Computed values

- half-Heusler YPtBi: DFT (r2SCAN) GH 45.94 GPa, Young's modulus (Voigt–Reuss–Hill average) 119.0 GPa, elastic stiffness c11 157.6 GPa, elastic stiffness c12 66.20 GPa, elastic stiffness c44 46.11 GPa, polycrystalline Poisson's ratio ν (Hill average) 0.295
- La3LuO6 [Pm], +5.4% shear strain between [001] and [010]: DFT (PBE) (remark: doubtful) electron band mass 1.75 m₀
- TiNbNi4Al2 [P4/mmm, No. 123], in the unit cell of TiNbRu4Al2: AM05 calculated bandgap 0.0 eV
- CePd2Si2 [I4/mmm, No. 139]: PW91 (remark: doubtful) electronic density of states near the Fermi level (within about 0.2 eV) 1.099 states/eV per atom, spin polarization near the Fermi level 24.28 %
- Rb3HI2 [P4/mmm, No. 123]: r2SCAN+D3(BJ) calculated bandgap 3.7 eV
- bismuthinite (Bi2S3) [Pnma, No. 62]: PET-OMAD-S+D3(BJ) (machine-learned potential) average volume per atom 23 Å³ per atom [measured: volume = 25.35 Å³/atom (diffraction)]
- GaAl2PAs2 [P3m1, No. 156], at 2 GPa: DFT (r2SCAN) average volume per atom 22 Å³ per atom
- Ga2AlNAs2 [P3m1], +1.5% biaxial strain in the (0001) plane, other dimensions held: DFT (PBE) electronic density of states near the Fermi level (within about 0.2 eV) 0.104 states/eV per atom, strain energy Es 3.944 meV/atom, mean in-plane stress (negative in compression) 2.394 GPa
- LiNbO2 [P-6m2, No. 187]: SevenNet-l3i5 (machine-learned potential) energy difference ΔE with respect to the P63/mmc ordered configuration 486.4 meV/atom
- InGaPAs [P3m1, No. 156], -3% [0001] uniaxial strain: DFT (PBEsol) average volume per atom 24 Å³ per atom
- In5AlP6 [P-4m2, No. 115], +2.4% [001] uniaxial strain: WC hole effective mass (harmonic mean over directions) 0.131 m₀
- WMoS4, isolated sheet, biaxial strain ε∥ = +0.75%: DFT (PBE) ionization potential 5.7 eV
- Ga8Te2Se5S [P3m1]: PET-MAD-S 1.6+D3(BJ) (machine-learned potential) elastic stiffness c44 9.68 GPa
- Cu2H2OS [Pm, No. 6], -0.8% [010] uniaxial strain: DFT (PBE) unit-cell edge length a 4.295 angstrom, unit-cell parameter b 3.730 angstrom, ρ 4.133 g/cm³, mean nearest-neighbour (NN) spacing 1.485 angstrom, shortest bond length from Cu to its first coordination sphere 2.001 angstrom, longest Cu–neighbour distance in the first coordination sphere 2.602 angstrom
- CdHgAsI [R3m, No. 160]: PET-MAD-S 1.6 (machine-learned potential) average volume per atom 34 Å³ per atom
- LuNiAu12 [Fm-3c, No. 226]: DFT (PBE) magnetic moment per atom 0.0 Bohr magnetons per atom
- Sc4InN5 [R-3m]: PW91 calculated bandgap 0.5 eV
- CdZnGe2O6 [R3]: DFT (r2SCAN) electron band mass 0.24 m₀
- ZrSSe, sheet, on the lattice of SnSSe: revPBE CBM depth below vacuum 5.0 eV
- Al3NP2 [P3m1]: DFT (PBEsol) average volume per atom 17 Å³ per atom
- Cd6P3As [R-3m]: DFT (PBEsol) ρ 5.869 g/cm³, mean nearest-neighbour (NN) spacing 2.664 angstrom, unit-cell edge length a 8.856 angstrom, lattice constant c 10.53 angstrom, ⟨d⟩ from the Cd site to its 8 NNs 2.895 angstrom
- MgGa2S2Se2 [C2], +2.25% biaxial strain in the (001) plane, other dimensions held: DFT (PBEsol) hole effective mass (harmonic mean over directions) 0.591 m₀, mean in-plane stress (negative in compression) 1.984 GPa
- HgS [P6_3mc, No. 186], initialized in form 2 of P63mc: MACE-MPA-0 (machine-learned potential) formation energy -0.1 eV/atom [measured: HgS (red, P3121): formation enthalpy = -13.9 kcal/mol (298 K)]
- CrPb2O5 [C2/m, No. 12], +1.6% axial strain along [100] at fixed cross-section: DFT (PBEsol) calculated direct band gap 1.926 eV